Relaxed structures from a DFT study of interstitial Zn in GeTe (R3m)

They can include metastable forms and reference structures, such as a clean host or a free molecule. Learned potentials proposed many of the starting structures, and made any amorphous part.

A periodic cell (Ge25Te25Zn, charge +1, atomic moments summing to 0.5 μB), relaxed in r2SCAN+rVV10:
51
Lattice="0 0 -10.8076 10.4285 6.0209 -3.6025 0 -12.0418 -3.6025" pbc="T T T"
Ge 8.313 -4.853 -14.463
Ge 10.414 -1.24 -14.435
Ge 8.303 2.226 -14.368
Te 4.157 -2.417 -12.954
Te 0.002 -9.667 -12.921
Te 2.08 -6.042 -12.937
Te 6.232 -6.045 -12.933
Te 8.355 -2.422 -12.921
Te 6.228 1.163 -12.897
Te 8.247 4.736 -12.705
Ge 4.17 -7.237 -10.897
Ge 2.049 -3.64 -10.872
Ge 6.157 -3.639 -10.919
Ge 8.317 -0.089 -10.863
Ge 6.248 3.584 -10.907
Ge 10.406 3.569 -10.859
Ge 4.159 -0.027 -10.821
Te 8.347 -4.752 -9.472
Te 2.102 -8.445 -9.336
Te 0.03 -4.844 -9.306
Te 4.175 -4.84 -9.337
Te 2.084 -1.221 -9.322
Te 6.264 -1.235 -9.334
Te 4.132 2.361 -9.257
Te 8.331 2.365 -9.333
Ge 8.453 4.855 -7.61
Ge 0.084 -9.661 -7.347
Ge 8.323 -2.47 -7.269
Ge 10.377 1.091 -7.313
Ge 2.189 1.24 -7.338
Ge 6.269 1.163 -7.293
Ge 2.045 -6.062 -7.233
Ge 6.098 -6.002 -7.158
Ge 4.152 -2.439 -7.235
Te 0.007 -7.27 -5.746
Te 4.141 -7.267 -5.692
Te 2.104 -3.635 -5.716
Te 6.265 -3.61 -5.703
Te -0.001 -0.021 -5.723
Te 4.186 -0.016 -5.732
Te 8.343 -0.023 -5.732
Te 6.228 3.567 -5.736
Zn 8.456 4.876 -4.607
Ge 4.102 -4.837 -3.657
Ge 2.116 -1.158 -3.74
Ge 4.254 2.43 -3.745
Ge 2.076 -8.47 -3.615
Ge 6.225 -1.255 -3.629
Te 0.069 -2.472 -2.262
Te 2.09 1.183 -2.106
Ge 0.252 0.12 -0.145

A periodic cell (Ge25Te25Zn), relaxed in r2SCAN+rVV10:
51
Lattice="0 0 -10.8076 10.4285 6.0209 -3.6025 0 -12.0418 -3.6025" pbc="T T T"
Te 10.38 -3.639 -16.583
Zn 6.362 -5.965 -15.315
Ge 8.513 -4.718 -14.645
Ge 10.395 -1.251 -14.453
Ge 4.054 -4.862 -14.339
Te 8.407 4.789 -13.116
Te 10.337 -6.041 -12.967
Te 8.278 -2.473 -12.963
Te 4.147 -2.416 -12.951
Te 6.221 1.206 -12.958
Te 10.387 1.176 -12.97
Te 4.077 -9.67 -12.903
Te 2.001 -6.085 -12.898
Te 6.014 -6.161 -12.552
Ge 2.032 -10.845 -10.856
Ge 4.109 -7.261 -10.871
Ge 8.277 -7.252 -10.873
Ge 6.201 -3.661 -10.88
Ge 2.004 -3.642 -10.883
Ge 4.111 -0.025 -10.872
Ge 8.291 -0.034 -10.865
Ge 10.379 3.588 -10.893
Ge 6.168 3.52 -10.749
Te 2.049 -1.204 -9.385
Te 6.221 -1.206 -9.357
Te 10.397 -1.223 -9.354
Te 4.085 -4.845 -9.321
Te 8.296 -4.84 -9.334
Te 8.326 2.397 -9.341
Te 1.957 -8.501 -9.226
Ge 6.334 -5.987 -7.564
Ge 0.044 -9.609 -7.359
Ge 8.373 -2.402 -7.407
Ge 4.139 -9.649 -7.332
Ge 2.059 -6.045 -7.328
Ge 4.067 -2.43 -7.326
Ge 6.197 1.141 -7.285
Ge 10.377 1.163 -7.265
Te 6.26 -3.545 -5.907
Te 2.053 -10.852 -5.755
Te 4.103 -7.267 -5.786
Te 2.07 -3.641 -5.755
Te 4.129 -0.02 -5.767
Te 8.321 -0.027 -5.782
Te 10.409 3.589 -5.751
Te 6.186 3.556 -5.718
Ge 0.026 -12.014 -3.811
Ge 2.08 -8.435 -3.756
Ge 2.031 -1.232 -3.661
Ge 6.209 -1.248 -3.692
Ge 8.272 2.324 -3.718

A periodic cell (Ge50Te50Zn), relaxed in r2SCAN+rVV10:
101
Lattice="10.4285 -6.0209 -7.205 0 12.0418 -7.205 10.4285 6.0209 7.205" pbc="T T T"
Ge 8.587 7.311 -10.994
Ge 10.417 3.568 -10.873
Ge 12.504 7.152 -10.835
Te 8.327 2.496 -9.352
Te 12.466 2.48 -9.372
Te 10.392 6.074 -9.364
Te 14.576 6.071 -9.367
Te 8.295 9.629 -9.368
Te 12.469 9.677 -9.368
Te 16.655 9.678 -9.403
Te 10.401 -1.14 -9.348
Te 4.178 9.679 -9.332
Te 6.078 6.002 -8.863
Ge 14.596 8.391 -7.259
Ge 10.414 1.162 -7.232
Ge 8.325 4.724 -7.16
Ge 4.194 4.773 -7.194
Ge 12.485 4.773 -7.236
Ge 6.217 8.334 -7.153
Ge 10.396 8.35 -7.214
Ge 4.184 11.989 -7.195
Ge 8.325 11.983 -7.194
Te 18.86 10.884 -6.002
Te 14.586 10.895 -5.89
Te 10.385 -3.573 -5.79
Te 12.475 0.045 -5.756
Te 8.323 0.062 -5.765
Te 14.561 3.686 -5.762
Te 12.486 7.292 -5.759
Te 2.06 10.906 -5.778
Te 10.407 10.883 -5.753
Te 6.226 3.648 -5.681
Te 10.432 3.657 -5.711
Te 4.098 7.268 -5.665
Te 8.317 7.254 -5.709
Te 16.664 7.34 -5.735
Te 6.227 10.91 -5.695
Zn 16.875 12.153 -4.483
Ge 6.255 -1.302 -3.665
Ge 4.201 2.344 -3.653
Ge 12.466 2.36 -3.653
Ge 16.683 2.367 -3.651
Ge 6.251 13.139 -3.67
Ge 10.397 -1.267 -3.632
Ge 14.553 -1.261 -3.648
Ge 8.323 2.331 -3.627
Ge 6.238 5.943 -3.603
Ge 2.083 5.955 -3.638
Ge 10.418 5.969 -3.629
Ge 14.581 5.979 -3.64
Ge 18.765 5.976 -3.634
Ge 8.333 9.543 -3.625
Ge 4.158 9.574 -3.624
Ge 12.508 9.591 -3.629
Ge 10.429 13.16 -3.639
Ge 16.647 9.593 -3.54
Ge 14.634 13.151 -3.37
Te 6.247 1.226 -2.155
Te 2.092 1.26 -2.165
Te 14.559 1.276 -2.175
Te 18.741 1.276 -2.17
Te 12.494 4.879 -2.153
Te 16.655 4.898 -2.164
Te 10.419 8.479 -2.158
Te 8.323 12.07 -2.179
Te 10.429 15.707 -2.181
Te 10.399 1.238 -2.145
Te 4.128 4.854 -2.12
Te 8.319 4.875 -2.14
Te 6.226 8.481 -2.129
Te 14.553 8.495 -2.098
Te 12.445 12.065 -2.06
Ge 16.752 -0.061 -0.341
Ge 18.822 3.587 -0.153
Ge 12.485 -0.061 -0.087
Ge 2.108 3.563 -0.081
Ge 14.534 3.571 -0.12
Ge 8.334 14.344 -0.087
Ge 6.265 3.543 -0.035
Ge 10.458 3.543 -0.01
Ge 4.146 7.169 -0.021
Ge 8.326 7.161 -0.016
Ge 12.516 7.199 0.007
Ge 16.681 7.175 -0.029
Ge 6.237 10.8 -0.026
Ge 10.442 10.753 0.031
Ge 12.504 14.382 0.003
Te 16.676 2.531 1.271
Te 4.144 2.479 1.438
Te 6.224 6.072 1.444
Te 14.584 6.075 1.437
Te 12.523 2.446 1.456
Te 8.335 2.454 1.458
Te 10.409 6.069 1.461
Te 8.28 9.696 1.471
Te 10.395 13.295 1.451
Te 12.414 9.649 1.595
Ge 12.533 4.743 3.548
Ge 10.525 8.421 3.493
Ge 8.357 4.778 3.56
Ge 10.528 6.014 7.003

A periodic cell (Ge25Te25Zn, charge +1, atomic moments summing to 0.5 μB), relaxed in r2SCAN+rVV10 with forces of up to 0.16 eV/Å left:
51
Lattice="0 0 -10.8076 10.4285 6.0209 -3.6025 0 -12.0418 -3.6025" pbc="T T T"
Zn 6.135 -6.666 -15.276
Ge 10.371 -1.196 -14.491
Ge 8.361 -4.75 -14.368
Te 0.004 -9.623 -12.964
Te 4.177 -2.386 -12.955
Te 6.232 1.184 -13.02
Te 10.384 1.241 -12.994
Te 8.402 4.822 -13.039
Te 2.088 -6.008 -12.943
Te 8.353 -2.335 -12.923
Te 6.31 -5.874 -12.745
Ge 4.107 -7.252 -10.899
Ge 8.305 -7.213 -10.875
Ge 1.973 -3.615 -10.909
Ge 6.187 -3.582 -10.867
Ge 10.403 -3.62 -10.901
Ge 6.216 3.036 -10.861
Ge 10.34 3.638 -10.902
Ge 4.085 -0.052 -10.843
Ge 8.286 -0.031 -10.834
Te 2.053 -8.434 -9.362
Te 6.25 -8.423 -9.367
Te 4.146 -4.802 -9.386
Te 2.073 -1.198 -9.35
Te 10.405 -1.186 -9.356
Te 0.004 -12.031 -9.311
Te 8.355 -4.773 -9.319
Te 6.262 -1.153 -9.298
Te 4.102 2.357 -9.299
Te 8.379 2.438 -9.29
Ge 6.149 -6.051 -7.507
Ge 1.906 -5.969 -7.372
Ge 4.095 -2.468 -7.294
Ge 8.297 -2.441 -7.287
Ge 6.175 1.119 -7.282
Ge 10.38 1.142 -7.256
Ge 2.027 1.165 -7.285
Te 4.034 -7.247 -5.978
Te 2.082 -10.828 -5.751
Te 6.251 -3.62 -5.767
Te 4.148 -0.037 -5.769
Te 8.338 0.003 -5.752
Te 2.081 -3.608 -5.749
Ge 0.004 -11.996 -3.779
Ge 4.108 2.332 -3.777
Ge 2.019 -8.451 -3.68
Ge 4.027 -4.733 -3.659
Ge 6.207 -1.327 -3.743
Ge 2.017 -1.216 -3.668
Ge 8.253 2.386 -3.746
Te 0.01 -2.402 -2.131

A periodic cell (Ge50Te50Zn, charge +1, atomic moments summing to 0.6 μB), relaxed in r2SCAN+rVV10:
101
Lattice="10.4285 -6.0209 -7.205 0 12.0418 -7.205 10.4285 6.0209 7.205" pbc="T T T"
Ge 10.429 3.558 -10.873
Ge 12.494 7.196 -10.845
Ge 8.375 7.329 -10.769
Te 10.445 -1.164 -9.364
Te 12.502 2.468 -9.399
Te 14.571 6.079 -9.386
Te 12.496 9.727 -9.353
Te 16.673 9.718 -9.367
Te 8.453 2.386 -9.269
Te 10.421 6.109 -9.346
Te 6.241 6.297 -9.275
Te 4.143 9.772 -9.338
Te 8.351 9.771 -9.335
Ge 14.555 8.358 -7.351
Ge 8.337 4.747 -7.268
Ge 12.501 4.759 -7.26
Ge 10.427 1.135 -7.232
Ge 10.431 8.377 -7.239
Ge 6.25 8.489 -7.171
Ge 4.164 12.053 -7.179
Ge 8.335 12.057 -7.174
Te 16.678 7.179 -5.983
Te 14.538 10.898 -5.868
Te 18.815 10.9 -5.882
Te 10.424 -3.518 -5.758
Te 6.245 3.658 -5.788
Te 10.419 3.663 -5.777
Te 14.581 3.659 -5.784
Te 4.156 7.303 -5.762
Te 8.336 7.298 -5.765
Te 12.512 7.285 -5.772
Te 2.07 10.942 -5.751
Te 8.337 0.06 -5.748
Te 12.522 0.069 -5.743
Te 10.423 10.935 -5.746
Te 6.246 10.968 -5.695
Zn 16.687 10.903 -4.272
Ge 6.251 5.925 -3.673
Ge 2.087 5.96 -3.666
Ge 10.414 5.958 -3.662
Ge 4.163 9.562 -3.676
Ge 8.341 9.551 -3.679
Ge 12.498 9.576 -3.655
Ge 6.252 -1.233 -3.631
Ge 10.434 -1.201 -3.629
Ge 14.577 -1.223 -3.623
Ge 4.192 2.376 -3.638
Ge 8.322 2.371 -3.632
Ge 12.493 2.372 -3.637
Ge 16.676 2.376 -3.649
Ge 14.546 5.918 -3.613
Ge 18.809 5.915 -3.621
Ge 16.664 8.638 -3.572
Ge 6.249 13.198 -3.621
Ge 10.431 13.213 -3.644
Ge 14.54 13.352 -3.566
Te 2.077 1.289 -2.158
Te 6.25 1.279 -2.156
Te 10.417 1.284 -2.15
Te 14.594 1.289 -2.167
Te 18.75 1.293 -2.165
Te 4.162 4.877 -2.18
Te 8.332 4.871 -2.181
Te 12.472 4.853 -2.159
Te 16.673 4.872 -2.159
Te 6.246 8.445 -2.215
Te 10.415 8.482 -2.19
Te 8.349 12.095 -2.183
Te 10.425 15.755 -2.152
Te 12.493 12.134 -2.139
Te 14.454 8.41 -2.037
Ge 8.371 14.371 -0.163
Ge 16.674 -0.034 -0.138
Ge 0.092 0.063 -0.101
Ge 12.416 0.052 -0.09
Ge 6.246 10.656 -0.113
Ge 10.428 10.769 -0.056
Ge 14.592 10.764 -0.059
Ge 2.082 3.607 -0.002
Ge 6.244 3.585 -0.026
Ge 10.407 3.607 -0.003
Ge 14.606 3.578 -0.026
Ge 18.751 3.583 -0.021
Ge 12.502 7.148 -0.019
Ge 16.678 7.142 -0.016
Ge 4.16 7.172 -0.038
Ge 8.328 7.168 -0.034
Ge 12.501 14.402 -0.037
Te 12.496 2.5 1.448
Te 16.675 2.471 1.439
Te 6.239 6.096 1.433
Te 8.335 9.671 1.418
Te 12.5 9.68 1.436
Te 10.407 13.304 1.42
Te 4.163 2.507 1.465
Te 8.322 2.51 1.465
Te 10.389 6.085 1.468
Te 14.587 6.078 1.46
Ge 8.352 4.807 3.58
Ge 12.496 4.824 3.57
Ge 10.431 8.395 3.564
